First-principles data

BaSrAu2As2 (I-4m2) / HSE / calculated band gap: 0.0 eV
NbRh₂Zn (I4/mmm), (100) surface plane, 6.1 Å film / GGA-PBEsol / calculated band gap: 0.0 eV
Fe₃Ni₈ (C2/m), (110) surface plane, 9.5 Å film / HSE / calculated band gap: 0.0 eV
AgCuIn₂Se₄ (I4̄2m) / HSE / calculated band gap: 0.6 eV; vs lab value: AgCuIn2Se4 (alloy, I-42d): band gap 1.09 eV (film, 300 K, optical transmission)
In3Ga2ScN6 (Pmm2) / HSE / calculated band gap: 1.8 eV
Mg₄Pt₅Ti (P4/mmm), (110) surface plane, 6.2 Å film / r²SCAN / calculated band gap: 0.0 eV
InPd₆W (P4/mmm) / r²SCAN / calculated band gap: 0.0 eV
Pd4Au5 (I4/mmm) / DFT-LDA / calculated band gap: 0.0 eV
In4SbTe3 (I4/mmm) / HSE / calculated band gap: 0.0 eV
Ru₅W (P6̄2m) / GGA-PBEsol / calculated band gap: 0.0 eV
HfZrMo, (100) film, about 8 Å thick, with Sc for the outermost Zr / vdW-DF3-opt2 / calculated band gap: 0.0 eV
La4RuCu3 (Pmm2) / GGA-PBEsol / calculated band gap: 0.0 eV